Computed values

compound, space group, case, method, remark, result, observed
Al4PAs3, I-42m, -, GW (G0W0 from PBE), -, theoretical band gap 2.05 eV, -
Mo2W2Ge3Si5, "Amm2, no. 38", -, SCAN, -, theoretical band gap 0.00 eV, -
VAlN2H, "P-6m2, no. 187", (0001)-plane biaxial strain: +2%, DFT-PBEsol, -, theoretical band gap 0.00 eV, -
AlGaInP3, "P3m1, no. 156", -, DFT-PBE, -, mean electron mass 0.12 m_e, -
ZnS, P63mc, started as P63mc (form 1), DFT-r2SCAN, -, volume 19.6 Å³/atom, "volume = 19.78 Å³/atom (16-layer polytype, diffraction)"
Zr3SrBa2O9, "Cmmm, no. 65", -, rigid-ion Morse (force field), without LO-TO splitting, top optical phonon 892 cm-1, -
In5P2As3, Imm2, +1.5% biaxial strain in the (010) plane, DFT-r2SCAN, -, "energy relative to the unstrained cell 4.583 meV/atom; mean in-plane stress, positive in tension 1.782 GPa", -
TiO2, "P21/c, no. 14", same cell size and shape as HfO2, DFT-PBEsol, -, mean distance to the nearest neighbour 1.852 Å; mean distance from the Ti site to its 7 nearest neighbours 2.174 Å, -
TiSe2, "P42/nmc, no. 137", -, DFT-PBE, doubtful, density of states within about 0.2 eV of the Fermi level 0.266 states/eV per atom, -
VZr3N4, "Pm-3m, no. 221", (001)-plane biaxial strain: -0.5%, DFT-PBE, -, volume 11.5 Å³/atom, -
Mo2HfN3, "C2/m, no. 12", -, DFT-PBE, -, energy of formation -0.73 eV/atom, -
MgGeZnO3, "P3m1, no. 156", -, DFT-PBEsol, -, energy of formation -1.54 eV/atom, -
AlGaLi2Ge2, "R3m, no. 160", applied [11-20]–[0001] shear of +5.4%, DFT-HSE06, -, theoretical band gap 0.17 eV, -
TiTa4Ru5, P4/mmm, -, vdW-DF2, -, energy of formation -0.41 eV/atom, -
monoclinic CsH2PO4, "P21/m, no. 11", (001)-plane biaxial strain: +0.75%, DFT-PBE, -, theoretical smallest direct gap 5.173 eV, -
MnCaSO2, "P4/mmm, no. 123", external pressure of 4 GPa, DFT (LDA), -, change in volume -2.679 %, -
Ta2NbSi6, C222, -, PET-MAD-S 1.6 (machine-learned potential), -, volume 14.3 Å³/atom, -
Cu4ICl3, "P-43m, no. 215", -, GFN1-xTB (tight binding), -, hole mass (harmonic mean over directions) 1.949 m_e, -
Mn2AsPS6, -, two-dimensional crystal, DFT (LDA), doubtful, electron affinity 4.93 eV, -
TiSi2O6, "C2, no. 5", (100)-plane biaxial strain: -1%, PET-OMAD-S (machine-learned potential), -, volume 14.6 Å³/atom, -
Zr3HfO8, P-4m2, +1.5% biaxial strain in the (110) plane, DFT-PBEsol, -, lattice constant a 3.590 Å; lattice constant c 10.48 Å; density 7.131 g/cm³; mean distance to the nearest neighbour 2.068 Å; shortest distance from O to its first shell of neighbours 2.068 Å; longest distance from O to its first shell of neighbours 2.070 Å, -
Ti3FeSi4, R3, -, DFT-PBE, -, density 4.558 g/cm³; mean distance to the nearest neighbour 2.470 Å; lattice constant a 6.936 Å; lattice constant c 8.179 Å; mean distance from the Ti site to its 13 nearest neighbours 2.779 Å, -
NiMnCoFe3, "P4mm, no. 99", applied [001]–[110] shear of +3.6%, PET-OMat-S (machine-learned potential), -, energy relative to the unstrained cell 9.378 meV/atom; shear stress 5.440 GPa, -
Al10Zn2PrEu2, "Imm2, no. 44", -, PBE+U, -, energy of formation -0.32 eV/atom, -